Calculated properties

Within SevenNet-0 (machine-learned potential), HfSnCO (R3m) is found to have an enthalpy of formation of -1.16 eV/atom.

A sheet of MoSSe (bilayer, parallel stacking, S above a hollow site) was studied in vdW-DF-C09 (remark: doubtful), where its EA equals 3.78 eV.

Within PET-OMat-S (machine-learned potential), Heusler Co2MnTi (Fm-3m) is found to have an average volume per atom of 12.5 Å3/atom.

A sheet of MoSeTe was studied in r²SCAN (remark: doubtful), where its EA equals 4.19 eV.

LiAg3 (I4/mmm) was studied in GGA-PBEsol, where its D(E) averaged from about 0.4 eV below to about 0.4 eV above E_F equals 0.279 states/eV per atom.

Within MACE-MPA-0 (machine-learned potential), Pb3CdTe2Se2 (Cm) (1 + 1 superlattice) is found to have a bulk modulus B_0 of 39 GPa.

Within PET-OMat-S (machine-learned potential), CoNiSi2Ge2 (P4mm) (SL with (m, n) = (1, 1)) is found to have a bulk modulus B_0 of 131 GPa.

As measured, CaBr2 (Pnnm) has a volume of 32.74 Å³/atom (diffraction). Within r²SCAN, CaBr2 (Fm-3m) is found to have an average volume per atom of 30.3 Å3/atom.

Within GGA-PBEsol, ScInB2N4 (P3m1) (SL with (m, n) = (2, 2)) is found to have a crystallographic density D_x of 4.827 g/cc, an average nearest-neighbour interatomic distance of 1.697 Å, a lattice parameter a of 3.046 Å, a c-axis length of 20.32 Å, a mean Sc–neighbor distance (4 nearest neighbors) of 2.009 Å and a mean In–neighbor distance (4 nearest neighbors) of 2.071 Å.

Cd3ZnTeSSe2 (Pm) (1 + 1 superlattice) was studied in Stillinger-Weber (force field), where its bulk modulus B_0 equals 57 GPa.

In the lab, Hf0.5Ti0.5O2 (orthorhombic, Pbcn) shows an optical gap of 3.42 eV (film, as deposited, indirect allowed transition, XPS Hf:Ti 0.48:0.52, optical absorption). Within GW (G₀W₀@PBE), ordered Hf0.5Ti0.5O2 (I-4m2) (SL with (m, n) = (1, 1)) is found to have a calculated band gap of 3.88 eV.

Within WC, CdMg3Se2S2 (Pm) (SL with (m, n) = (2, 2)) is found to have an average volume per atom of 25.4 Å3/atom.

ordered W0.5Mo0.5S2 (P-6m2) was studied in GFN1-xTB (tight binding) (remark: doubtful: it relaxed to a cell whose proportions differ from the given one's by over 8%), where its average volume per atom equals 17.3 Å3/atom.

Within MS2, NiPtFe2 (P4/mmm) (SL with (m, n) = (1, 1)) is found to have a total magnetic moment per atom of 1.68 μB/atom.

LuAuGe (P63mc) was studied in optB88-vdW, where its D(E) averaged from about 0.4 eV below to about 0.4 eV above E_F equals 0.161 states/eV per atom.

SnCdS2 (R-3m) was studied in HSE, where its calculated band gap equals 0.76 eV.

A sheet of SnS2 was studied in PBE+D3(BJ), where its valence band maximum below the vacuum level equals 6.74 eV.

Within PET-OMat-S (machine-learned potential), ZrSnSe4 (Cmmm) is found to have an enthalpy of formation of -0.68 eV/atom.

A sheet of GaTe (2L, θ = 180°, Te-over-hollow registry) was studied in HSE06@PBE, where its valence band maximum below the vacuum level equals 5.05 eV.

Within rev-vdW-DF2, a sheet of CoI2 is found to have a work function of 4.79 eV.

Within LDA, HfZrNb2Se8 (P2/m) is found to have a D(E) averaged from about 0.4 eV below to about 0.4 eV above E_F of 0.469 states/eV per atom.

A sheet of C (bilayer, parallel stacking, C above a hollow site) was studied in HSE (remark: doubtful), where its work function equals 4.33 eV.

Within vdW-DF-cx, Y2Ag2MgSn (P3m1) (SL with (m, n) = (1, 1)) (remark: doubtful: it includes the strain energy of another functional's geometry) is found to have an enthalpy of formation of -0.39 eV/atom.

Within LDA, Cs2SnPbCl6 (P4/mmm) (SL with (m, n) = (1, 1)) is found to have a calculated band gap of 0.95 eV.